First-principles data

r²SCAN gives Y₄Cd₄Al₃Ga (space group Imm2) a density of 5.819 g/cm³, a mean distance to the nearest neighbour of 2.864 Å, a lattice constant a of 4.651 Å, a lattice constant b of 14.52 Å, a lattice constant c of 8.081 Å and a mean distance from Al to its 3 nearest neighbours of 2.688 Å. HISS gives chromium at the gallium position in digallium pentatelluride (space group I4/m) (1 in 8) (remark: doubtful) a computed widest gap near the Fermi level of 1.007 eV. In experiments on Ga2Te5 (I4/m), the smallest direct gap is 1.36 eV (film, optical absorption corrected for scattering). HSE06 predicts that the (110) surface plane of IrBi₂ (space group C2/m) (7.8 Å film) has a computed band gap of 0.00 eV. Experiment gives bulk IrBi2 (phase not stated) a band gap of 0 eV (a metal, no gap). PBEsol gives SrAg2Al3 (space group P6/mmm) a density of states within about 0.4 eV of the Fermi level of 0.283 states/eV per atom. optB86b-vdW gives zinc at the palladium position in CaMgPd₂Si₂ (space group P3̄m1) (1 in 18) a density of states within about 0.4 eV of the Fermi level of 0.418 states/eV per atom. HSE06+D3 predicts that a sheet of HgGaTeI (space group P3m1) (3 layers) has a computed band gap of 1.15 eV. LDA predicts that Cu substituting for Co (site 4 of 4) in Nb3MoCo8 (space group P3m1) (4.17% Cu) has a density of states within about 0.4 eV of the Fermi level of 1.635 states/eV per atom, a spin polarisation near the Fermi level of -5.23 %, a net spin moment of the cell of 8.403 μB and a largest spin moment on one atom of 0.738 μB. PBEsol gives MgZrRh (space group Pnma) a volume of 17.8 Å³ per atom.